DFT results

Crystal  Space group  Case  measured  Method  Remark  Result
In4AlGa3P6As2  Pm  biaxially strained by -0.8% in the (001) plane  -  DFT-PBE  -  lattice constant a 7.021 Å; lattice constant b 4.056 Å; lattice constant c 13.70 Å; density 4.456 g/cm³; mean distance to the nearest neighbour 2.459 Å; shortest distance from Ga to its first shell of neighbours 2.380 Å
CoMoSi  P-62m  P = 3 GPa  -  BLYP  -  density of states within about 0.2 eV of the Fermi level 1.008 states/eV per atom
sodium hexafluorobismuthate  Fm-3m  -  -  DFT-PBEsol  -  mean electron mass 1.10 electron masses
PbCdS2O6  Pm  biaxially strained by +0.75% in the (001) plane  -  revPBE  -  mean electron mass 1.05 electron masses
Cd2PCl  -  isolated sheet, uniaxial strain εyy = +1.6%, y in-plane and ⊥ shortest lattice vector  -  PBE+D3  doubtful  electron affinity 4.4 eV
BN  Fmm2  -  BN (F-43m): volume = 5.91 Å³/atom (diffraction)  rVV10  -  volume 9 Å³ per atom
alpha-sodium disulfide  -  biaxially strained by -1% in the (0001) plane  -  DFT-PBE  -  computed band gap 0.8 eV
YAlN2  P3m1  -  -  SevenNet-l3i5+D3(BJ) (machine-learned potential)  -  energy of formation -1.3 eV per atom
ordered In0.5Ga0.5N  P-4m2  biaxially strained by -3% in the (001) plane  In0.5Ga0.5N (alloy, wurtzite, P63mc): band gap = 1.75 eV (film, 295 K, optical absorption)  DFT-r2SCAN  -  computed band gap 0.7 eV
TiO2(B)  C2/m  -1.6% biaxial strain in the (001) plane  -  DFT-PBE  -  energy relative to the unstrained cell 6.645 meV/atom; mean in-plane stress, positive in tension -5.369 GPa
MoReS4  -  isolated sheet, in-plane strain: +3%, biaxial  -  WC  -  work function 4.4 eV
SiCl3  C2/m  -  -  r2SCAN+D3(BJ)  without LO-TO splitting  top optical phonon 620 cm⁻¹